Computed values

CoGe₂ (cobalt germanide) [Fm-3m, No. 225]
functional: PBEsol
mean atomic volume: 14.5 A^3/atom

Ruddlesden-Popper Ba2ZrO4 [I4/mmm], -1.5% biaxial strain in the (001) plane
functional: rVV10
mean atomic volume: 17.0 A^3/atom
lab value: unstrained Ba2ZrO4 (I4/mmm): volume 17.16 Å³/atom (diffraction)

HfTe (hafnium telluride) [I4₁md, No. 109]
functional: HSE06
mean atomic volume: 23.3 A^3/atom

Hg₃ZnSe₂Te₂ [R3m, No. 160]
functional: PBEsol0
mean atomic volume: 29.5 A^3/atom